Compound & Space group & Case & Method & Remark & Result & experiment \\
\hline
zirconium titanium vanadium nitride ZrTi₄V₂N₇ & R3m & - & WC & - & density of states within about 0.4 eV of the Fermi level 0.525 states/eV per atom & - \\
chromium hafnium niobium nitride CrHf₄NbN₆ & P3̄m1 & - & DFT (PBEsol) & - & lattice constant a 3.150 Å; lattice constant c 14.92 Å; density 12.22 g/cm³; mean distance to the nearest neighbour 2.183 Å; shortest distance from Nb to its first shell of neighbours 2.228 Å; longest distance from Nb to its first shell of neighbours 2.228 Å & - \\
indium aluminum nitride In₂AlN₃ & P3̄m1 & uniaxial strain ε = -2.4% along [112̄0] & DFT (PBEsol) & - & calculated smallest direct gap 0.822 eV & - \\
Al1 Ba1 F1 S2 & P4/mmm & - & DFT-LDA & - & formation energy -2.38 eV per atom & - \\
cuprite Cu₂O & - & uniaxial strain ε = -1.5% along [111] & PET-MAD-S 1.6 (machine-learned potential) & - & lowest optical phonon at the zone centre (negative if imaginary) 60.37 cm⁻¹ & - \\
ordered Mg₀.₅Hg₀.₅Te₀.₂₅Se₀.₇₅ & R3m & - & PET-OMat-S (machine-learned potential) & - & formation energy -0.63 eV per atom & - \\
ordered Sc₀.₈In₀.₂N & R3̄m & ε_biax = +3% in the (0001) plane & PET-OMat-S (machine-learned potential) & - & volume 12.4 Å³ per atom & - \\
Se1 Te1 W1 & P6₃mc & - & rev-vdW-DF2 & without LO-TO splitting & highest zone-center phonon frequency 273 cm⁻¹ & - \\
beta-NaS & P6₃/mmc & - & DFT (PBEsol) & without LO-TO splitting & highest zone-center phonon frequency 441 cm⁻¹ & highest zone-centre phonon 450 cm⁻¹ (powder, Raman) \\
Ag-Sn compound Ag₉Sn₅ & P3m1 & - & PET-OMAD-S (machine-learned potential) & - & formation energy 0.09 eV per atom & - \\
niobium zirconium oxide Nb₃ZrO₈ & Pmm2 & - & DFT (PBE) & doubtful & density of states within about 0.4 eV of the Fermi level 0.748 states/eV per atom & - \\
Ga4SbN3 & P-43m & - & DFT (PBE) & - & volume 15.6 Å³ per atom & - \\
ordered W₀.₂₅Mo₀.₇₅S₂ & Pmm2 & - & rev-vdW-DF2 & - & density 5.622 g/cm³; mean distance to the nearest neighbour 2.411 Å; lattice constant a 3.169 Å; lattice constant b 12.37 Å; lattice constant c 5.489 Å; mean distance from the S site to its 3 nearest neighbours 2.411 Å & - \\
AlH3 & R-3c & +2% uniaxial strain along [0001] & DFT (PBE) & - & lattice constant c 12.07 Å; density 1.443 g/cm³; mean distance to the nearest neighbour 1.728 Å; shortest distance from Al to its first shell of neighbours 1.728 Å; longest distance from Al to its first shell of neighbours 1.728 Å; mean transverse strain -0.511 % & unstrained AlH3 (R-3c): density 1.48 g/cm³; unstrained AlH3 (α, R-3c): a = 4.449, c = 11.804 Å \\
Bi4S3Te3 & - & sheet, +3% uniaxial strain in its plane, at right angles to a shortest lattice vector & DFT (PBEsol) & doubtful & electron affinity 4.53 eV & - \\
ordered Na₀.₅Li₀.₅Te₀.₂₅Se₀.₇₅ & P3m1 & at p = 0.5 GPa & DFT (r2SCAN) & - & calculated band gap 0.38 eV & - \\
rock-salt YSe & Fm-3m & - & vdW-DF2 & - & calculated band gap 0.00 eV & band gap 0 eV (a metal, no gap) \\
bismuth arsenide BiAs & P6₃mc & - & PET-MAD-S 1.6 (machine-learned potential) & - & energy relative to the R3m structure 212.6 meV/atom & - \\
ordered Cd₀.₅Zn₀.₅S & P3m1 & uniaxial strain ε = -1% along [0001] & DFT (PBEsol) & - & volume 21.8 Å³ per atom & - \\
cubic SrTiO₃ & Pm3̄m & at p = 10 GPa & DFT (PBEsol) & - & lattice constant a 3.833 Å; density 5.409 g/cm³; mean distance to the nearest neighbour 2.075 Å; shortest distance from Sr to its first shell of neighbours 2.711 Å; longest distance from Sr to its first shell of neighbours 2.711 Å; change in volume -4.738 % & SrTiO3 (Pm-3m) at ambient pressure: density 5.12 g/cm³ (293 K); SrTiO3 (cubic perovskite, Pm-3m) at ambient pressure: a = 3.905 Å (single crystal, XRD) \\
ordered Sc₀.₆Ga₀.₂Al₀.₂N & I4mm & ε_biax = -1.5% in the (001) plane & DFT (PBEsol) & - & volume 10.2 Å³ per atom & - \\
Ag1 Ga1 S1 Se1 & - & two-dimensional (2D) nanosheet & CHGNet 0.3.0 (machine-learned potential) & - & mean in-plane Young's modulus of the sheet 11.47 N/m & - \\
strontium lanthanum titanium oxide SrLa₂TiO₆ & R32 & - & DFT (PBEsol) & - & formation energy -3.03 eV per atom & - \\
GeS & - & sheet & DFT (PBE) & - & mean electron effective mass 0.10 electron masses & - \\
B3 AlP & - & - & GFN1-xTB (tight binding) & - & volume 21.5 Å³ per atom & - \\
NbNiCuAl & P4mm & - & WC & - & density of states within about 0.2 eV of the Fermi level 0.784 states/eV per atom; mean Fermi velocity 4.367 10⁵ m/s & - \\
wurtzite AlAs & P6₃mc & - & DFT (PBEsol) & doubtful & volume 22.9 Å³ per atom & AlAs (F-43m): volume 22.67 Å³/atom (diffraction) \\
Mo1 Nb1 S2 Se2 & P3m1 & - & optB88-vdW & doubtful: it includes the strain energy of another functional's geometry & formation energy -0.91 eV per atom & - \\
α-Zn3P2 & P42/nmc & -0.8% uniaxial strain along [100] & DFT (PBE) & - & energy relative to the unstrained cell 0.474 meV/atom; uniaxial stress, positive in tension -0.822 GPa & - \\
tungsten selenide WSe₃ & P4/nmm & - & DFT (r2SCAN) & - & volume 35.1 Å³ per atom & - \\
hexagonal WC & - & - & PET-OMat-S (machine-learned potential) & without LO-TO splitting & highest zone-center phonon frequency 613 cm⁻¹ & - \\
yttrium chloride YCl₃ & - & two-dimensional (2D) nanosheet, +1.5% in-plane biaxial strain & DFT (r2SCAN) & doubtful & hole mass (harmonic mean over directions) 3.219 m_e & - \\